DFT-PBE gives HfS₈TiZr₂ (space group P4̄2m) a volume per atom of 20.2 Å3/atom.
SevenNet-l3i5 (machine-learned potential) gives Ni9Sn2Sb (space group I4/mmm) an arithmetic mean of the Voigt and Reuss shear moduli of 48.67 GPa, a VRH-averaged elastic modulus E of 133.5 GPa, an elastic stiffness constant C11 of 223.9 GPa, an elastic stiffness constant C12 of 140.2 GPa, an elastic stiffness constant C13 of 154.8 GPa and an elastic stiffness constant C33 of 205.2 GPa.
HSE06@PBE gives 3C-carborundum (space group F4̄3m) a theoretical minimum direct band gap of 5.770 eV. Experiment gives SiC (F-43m) a smallest direct gap of 6.0 eV (3C, 298 K).
SevenNet-l3i5 (machine-learned potential) gives Ba₂O₆TiZr (space group P4/mmm) a bulk modulus B_0 of 154 GPa.
PET-MAD-S 1.6 (machine-learned potential) predicts that SnGeC4 (space group P3m1) (remark: without LO-TO splitting) has an ω_max(Γ) of 1176 cm⁻¹.
DFT-PBE gives lead zirconate titanate 50/50 (space group Pmm2) (remark: doubtful) an electron band mass of 1.17 mₑ.
r²SCAN+D3(BJ)-ATM gives wurtzite-stannite AZTS an electron band mass of 0.16 mₑ.
PET-OMat-S (machine-learned potential) gives Be₂CdHgS₄ (space group P3m1) (uniaxial [0001] strain of -1.5%) a strain energy per atom of 1.835 meV per atom and a σ (uniaxial, tension positive) of -1.894 GPa.
MACE-MPA-0 (machine-learned potential) predicts that ErFeNiSi₂ (space group I4̄m2) has an arithmetic mean of the Voigt and Reuss shear moduli of 75.51 GPa, a VRH-averaged elastic modulus E of 190.7 GPa, an elastic stiffness constant C11 of 231.2 GPa, an elastic stiffness constant C12 of 63.24 GPa, an elastic stiffness constant C13 of 102.7 GPa and an elastic stiffness constant C33 of 208.2 GPa.
DFT-PBEsol predicts that GeSiSn₂ (space group P4̄m2) (remark: doubtful) has an arithmetic mean of the Voigt and Reuss shear moduli of 29.99 GPa, a VRH-averaged elastic modulus E of 76.60 GPa, an elastic stiffness constant C11 of 102.5 GPa, an elastic stiffness constant C12 of 26.03 GPa, an elastic stiffness constant C13 of 43.21 GPa and an elastic stiffness constant C33 of 86.13 GPa.
vdW-DF gives Sr2CuO4 (space group I4/mmm) (+3% uniaxial strain along [001]) a strain energy per atom of 5.267 meV per atom and a σ (uniaxial, tension positive) of 3.701 GPa.
r²SCAN+rVV10 gives AuScZn (space group Cmcm) a ΔE_f of -0.67 eV/atom.
DFT (LDA) predicts that Co₂NiSi₃V₃ (space group P3m1) has a volume per atom of 12.8 Å3/atom.
DFT-PBE predicts that w-BN (space group P63mc) (-0.75% biaxial strain in the (0001) plane) (remark: without LO-TO splitting) has an ω_max(Γ) of 1121 cm⁻¹. Experimentally, unstrained BN (hexagonal, AA' stacking, P63/mmc) has a highest zone-centre phonon of 1366 cm⁻¹ (Raman spectroscopy).
DFT (LDA) gives SnPtS4 (space group P2/m) a reciprocal of the direction-averaged inverse hole effective mass of 0.458 mₑ.
DFT-PBEsol gives IrO₆SnSr₂ (space group P4/mmm) a DOS within ~0.2 eV of E_F of 0.397 states/eV per atom and a largest local spin magnetic moment μ_spin of 0.329 μB.
CHGNet 0.3.0 (machine-learned potential) gives Al₂CaO₆Sr (space group P4/mmm) (remark: without LO-TO splitting) an ω_max(Γ) of 609 cm⁻¹.
DFT-r2SCAN predicts that a two-dimensional structure of S₆Sn₂Ti has a theoretical minimum direct band gap of 0.930 eV.
MACE-MPA-0 (machine-learned potential) predicts that O₂SnZn (space group P4mm) (remark: doubtful: it includes the strain energy of another functional's geometry) has a ΔE_f of -1.24 eV/atom.
DFT-PBEsol predicts that Ga₂PSb (space group P4̄m2) (ε_biax = +2% in the (001) plane) has a strain energy per atom of 6.276 meV per atom and a mean in-plane normal stress in the tension-positive convention of 2.001 GPa.
GFN1-xTB (tight binding) gives AlIn₅N₆ (space group P31m) an arithmetic mean of the Voigt and Reuss shear moduli of 31.50 GPa, a VRH-averaged elastic modulus E of 83.46 GPa, an elastic stiffness constant C11 of 125.4 GPa, an elastic stiffness constant C12 of 58.34 GPa, an elastic stiffness constant C13 of 52.26 GPa and an elastic stiffness constant C33 of 138.2 GPa.
rev-vdW-DF2 gives MoNbS₈W₂ (space group P3m1) a volume per atom of 18.2 Å3/atom.
DFT-PBEsol gives NiPdRu₂Si₈ (space group P2/m) a theoretical energy band gap of 0.00 eV.
DFT-PBEsol gives KIr4O8 (space group I4/m) (-3% biaxial strain in the (001) plane) a DOS within ~0.4 eV of E_F of 0.504 states/eV per atom.